{"compound": "LuNiIrB", "space_group": "#5", "method": "PBE", "volume [Å³/atom]": 14.3}
{"compound": "YScAu2Sn2", "space_group": "#115", "method": "r2SCAN+rVV10", "volume [Å³/atom]": 23.5}
{"compound": "wurtzite gallium phosphide", "space_group": "#186", "method": "HSE06", "volume [Å³/atom]": 20.4, "experiment": "GaP (F-43m): volume = 20.24 Å³/atom (diffraction)"}
{"compound": "YNbGeH", "space_group": "#139", "method": "PBEsol", "volume [Å³/atom]": 15.6}
{"compound": "ThGeO4", "space_group": "Cmcm", "method": "r²SCAN", "volume [Å³/atom]": 14.6, "experiment": "ThGeO4 (I41/amd): volume = 14.24 Å³/atom (diffraction)"}
{"compound": "NaLi5Sb2", "space_group": "#160", "method": "r²SCAN", "volume [Å³/atom]": 19.4}
{"compound": "Cu2GaTe2I", "space_group": "#119", "method": "r2SCAN+rVV10", "volume [Å³/atom]": 27.0}
{"compound": "NH4La(SO4)2", "space_group": "P21/m", "method": "r²SCAN", "volume [Å³/atom]": 11.1}
{"compound": "Ba2Mo3As3", "space_group": "#187", "method": "PBEsol", "volume [Å³/atom]": 23.4}
{"compound": "Y8C3I9", "space_group": "C2/m", "method": "r2SCAN+rVV10", "volume [Å³/atom]": 29.2}
{"compound": "K2Sn2O3", "space_group": "#155", "method": "r²SCAN", "volume [Å³/atom]": 21.3, "experiment": "K2Sn2O3 (R-3m): volume = 21.28 Å³/atom (diffraction)"}
{"compound": "scandium oxychloride (ScOCl)", "space_group": "#63", "method": "r2SCAN+rVV10", "volume [Å³/atom]": 19.5}
{"compound": "Li3MgCd2As3", "space_group": "I-4m2", "method": "r2SCAN+rVV10", "volume [Å³/atom]": 20.0}
{"compound": "AGGS (AgGaGeS4)", "space_group": "#82", "method": "r2SCAN+rVV10", "volume [Å³/atom]": 22.2}
{"compound": "Cu3AlSn", "space_group": "#187", "method": "PBEsol", "volume [Å³/atom]": 14.9}
{"compound": "Hg2P3Cl", "space_group": "C2/c", "method": "r2SCAN+rVV10", "volume [Å³/atom]": 21.9}
{"compound": "zirconium tetrachloride (ZrCl4)", "space_group": "#13", "method": "r2SCAN+rVV10", "volume [Å³/atom]": 27.2, "experiment": "volume = 27.82 Å³/atom (diffraction)"}
{"compound": "sulfur monochloride (SCl)", "space_group": "#41", "method": "r2SCAN+rVV10", "volume [Å³/atom]": 26.5}
{"compound": "antiperovskite Na3OI", "method": "r2SCAN+rVV10", "volume [Å³/atom]": 20.0}
{"compound": "SrPtH4", "space_group": "#123", "method": "r²SCAN", "volume [Å³/atom]": 12.9}
{"compound": "VMnFeNi", "space_group": "#216", "method": "r²SCAN", "volume [Å³/atom]": 12.3}
{"compound": "Rb2(NO2)(OH)·H2O", "space_group": "#6", "method": "r2SCAN+rVV10", "volume [Å³/atom]": 14.3}
{"compound": "LuPdGe", "space_group": "#189", "method": "r²SCAN", "volume [Å³/atom]": 18.5}
{"compound": "Ti2GaSb3", "space_group": "P-4m2", "method": "r²SCAN", "volume [Å³/atom]": 20.3}